Computed values

According to PBEsol0, cubic InP (F$\bar{4}$3m, No. 216) has a calculated smallest direct gap of 1.943 eV. When it is measured, the band gap is 1.3 eV (p-type).
According to DFT-LDA, Sb$_{2}$As$_{2}$Se$_{3}$Te$_{3}$ (Pm, No. 6) (remark: doubtful: the gap is so narrow that the bands may be crossed or inverted) has a calculated smallest direct gap of 0.301 eV.
At the DFT (PBE) level, GeBi$_{4}$Te$_{7}$ (P$\bar{3}$m1, No. 164) shows a calculated smallest direct gap of 0.410 eV. Experimentally, it has a band gap of 0.21 eV (powder, temperature dependence of resistivity in the intrinsic region).
According to PBE0@PBE, B2AsSb (R3m) has a calculated smallest direct gap of 2.722 eV.
At the HSE06 hybrid DFT level, In$_{2}$PAs (P$\bar{4}$m2, No. 115) ([110], [001] shear strain component = +1.2%) shows a calculated smallest direct gap of 0.921 eV.
According to GW (G₀W₀@PBEsol), zincblende CuI (biaxially strained by -2.25% in the (111) plane, cell otherwise fixed) has a calculated smallest direct gap of 2.261 eV. Experimentally, unstrained CuI (F-43m) has a band gap of 2.95 eV (298 K).
At the optB88-vdW level, B1 PbSe shows a calculated smallest direct gap of 0.586 eV. As measured, PbSe (Fm-3m) has a smallest direct gap of 0.29 eV (rocksalt, 300 K, direct).
According to HSE06@PBE, Na$_{2}$HCl (R$\bar{3}$m, No. 166) has a calculated smallest direct gap of 5.182 eV.
At the DFT (PBE) level, Sc$_{3}$InO$_{6}$ (R$\bar{3}$, No. 148) shows a calculated smallest direct gap of 4.077 eV.
According to PBEsol0, VCdAsO$_{6}$ (P$\bar{1}$, No. 2) has a calculated smallest direct gap of 3.688 eV.
At the DFT-LDA level, Zn$_{5}$CdS$_{3}$Se$_{3}$ (Cm, No. 8) ((100) biaxial strain, ε = -1.5%) shows a calculated smallest direct gap of 0.996 eV.
At the DFT (PBE) level, Al$_{3}$As$_{2}$Sb (Imm2, No. 44) (uniaxially strained by +0.8% along [100]) shows a calculated smallest direct gap of 1.127 eV.